Simulation summary

crystal	space group	system	method	calculated Eg (direct) [eV]	expt.
tetragonal SnZnO2	P4mm	P = 1.5 GPa	HSE06@PBE	2.217	-
tetragonal strontium oxide	P4/nmm	-	HSE06	4.784	SrO (Fm-3m): smallest direct gap = 5.79 eV (at X, at an unstated temperature, by optical measurements, on a single crystal)
rhombohedral Ba2BiTaO6	R-3	(0001) in-plane biaxial strain of -2%	r2SCAN	2.937	Ba2BiTaO6 (R-3): band gap = 3.2 eV (film, 40 nm, optical absorption)
monoclinic Ge3Si3N8	Pm	uniaxial strain ε = -0.5% along [100]	HSE06@PBE	4.701	-
monoclinic HfZrSe4	Pc	-	HSE06@PBE	1.922	-
AlGaV2Se8	C2	+0.75% biaxial strain in the (001) plane	r2SCAN+D3(BJ)-ATM	0.384	-
rhombohedral GeSi5C5Sn	R3	+2% equibiaxial strain in (0001), other strain components zero	PBE	1.860	-
SnSc2Se2Te2	-	nanosheet	HSE06	0.910	-